Calculations on PAsO4 (#63) with PBE yield a volume per atom of 12.6 Å³ per atom. Experiment gives PAsO4 (Pnma) a volume of 12.71 Å³/atom (diffraction).
With PBE, we obtain for hcp hafnium (#194) (-1.5% isotropic strain within the (10-10) plane) a volume per atom of 22.2 Å³ per atom. Experiment gives unstrained Hf (P63/mmc) a volume of 22.38 Å³/atom (diffraction).
Calculations on Ge3Si (P-4m2) with PET-MAD-S 1.6 (machine-learned potential) yield a volume per atom of 22.1 Å³ per atom.
With r2SCAN, we obtain for SbFeO2F2 (C2/c) (at 2 GPa) a volume per atom of 12.7 Å³ per atom. As measured, SbFeO2F2 (C2/c) at ambient pressure has a volume of 13.15 Å³/atom (293 K, diffraction).
Calculations on InGaNAs (P3m1) (+1% biaxial strain in the (11-20) plane) with MACE-MPA-0 (machine-learned potential) yield a volume per atom of 19.8 Å³ per atom.
Calculations on ordered Sn0.75Ge0.25O2 (#12) with PBE yield a volume per atom of 11.9 Å³ per atom.
Calculations on PdTiSi2 (#26) with PBEsol yield a volume per atom of 14.5 Å³ per atom.
With PBEsol, we obtain for SmO (Fm-3m) a volume per atom of 15.1 Å³ per atom. In the lab, it shows a volume of 15.52 Å³/atom (diffraction).
Calculations on Ni7Co2Fe2Mn (#47) (-2% isotropic strain within the (001) plane) with PBE yield a volume per atom of 11.0 Å³ per atom.
With PW91, we obtain for Ruddlesden-Popper strontium orthotitanate a volume per atom of 13.9 Å³ per atom. In experiments on it, the volume is 13.58 Å³/atom (diffraction).
With PET-OMat-S (machine-learned potential), we obtain for TiCoK2O4 (#25) (P = 4 GPa) a volume per atom of 12.5 Å³ per atom.
Calculations on ordered Cs0.5Na0.5F (#166) (+0.5% isotropic strain within the (0001) plane) with revPBE yield a volume per atom of 21.8 Å³ per atom.